Calculated properties

## HfSi (P63/mmc)
GGA-PBE results
E_form: -0.4 eV/atom
experiment: HfSi (Pnma): formation enthalpy = -142.26 kJ/mol

## ordered SnS₁.₅Se₀.₅ (No. 8)
PBE+D3(BJ) results
E_form: -0.5 eV/atom

## InSbSeTe₂ (No. 160)
PBE+D3(BJ) results
E_form: -0.2 eV/atom

## Ni₃Hf (No. 166)
r²SCAN results
E_form: -0.5 eV/atom
experiment: Ni3Hf (P63/mmc): formation enthalpy = -200 kJ/mol, or -0.52 eV per atom

## NbSiC2 (P3m1)
DFT-LDA results
E_form: 0.0 eV/atom

## Cr₃NbTa₂N₆ (No. 157)
GGA-PBEsol results
E_form: -0.7 eV/atom

## ordered Sc₀.₇₅In₀.₂₅N (No. 47)
MACE-MPA-0+D3(BJ) (machine-learned potential) results
E_form: -1.5 eV/atom

## LuIn3 (Pm-3m)
MACE-MPA-0 (machine-learned potential) results
E_form: -0.3 eV/atom

## LuSiGeNbO8 (I-4m2)
GGA-PBEsol results
remark: doubtful: it includes the strain energy of another functional's geometry
E_form: -2.6 eV/atom

## W₃NbS₃Se₄Te (No. 8)
rev-vdW-DF2 results
E_form: -0.7 eV/atom

## LuLaO₃ (No. 11)
r²SCAN results
remark: doubtful: it includes the strain energy of another functional's geometry
E_form: -3.8 eV/atom

## TiHfC (No. 160)
DFT-LDA results
remark: doubtful: it includes the strain energy of another functional's geometry
E_form: -0.7 eV/atom

## Cu₂Ni (No. 71)
PET-OMat-S (machine-learned potential) results
E_form: 0.0 eV/atom

## rock-salt SnSe
SevenNet-l3i5 (machine-learned potential) results
E_form: -0.4 eV/atom
experiment: SnSe (Pnma): formation enthalpy = -21.7 kcal/mol (298 K, hot-zone calorimetry)

## Ga₃In₃As₅P (No. 8)
GGA-PBE results
remark: doubtful: it includes the strain energy of another functional's geometry
E_form: -0.3 eV/atom

## InAl2N3 (Cm)
GGA-PBEsol results
remark: doubtful: it includes the strain energy of another functional's geometry
E_form: -0.9 eV/atom

## Zr10SiAsSb6 (P-31m)
MACE-MPA-0 (machine-learned potential) results
E_form: -0.8 eV/atom

## Ga₂AsBi (No. 160)
MACE-MPA-0 (machine-learned potential) results
E_form: -0.1 eV/atom

## Bi₂Te₃ (No. 166), nanosheet, 1-layer slab
PET-MAD-S 1.6+D3(BJ) (machine-learned potential) results
E_form: -0.2 eV/atom

## zircon-type YAsO4 (I41/amd)
GGA-PBE results
E_form: -2.4 eV/atom

## B11 AgZr (No. 129)
r²SCAN results
remark: doubtful: it includes the strain energy of another functional's geometry
E_form: -0.1 eV/atom

## W₂Ta₂GeSi₇ (No. 8)
r²SCAN results
E_form: -0.3 eV/atom

## Rb8SnGeS8 (F-43m)
LAK results
remark: doubtful: it includes the strain energy of another functional's geometry
E_form: -1.2 eV/atom

## skippenite (Bi₂Se₂Te) (No. 166)
PBE+D3(BJ) results
E_form: -0.3 eV/atom
experiment: formation enthalpy = -128 kJ/mol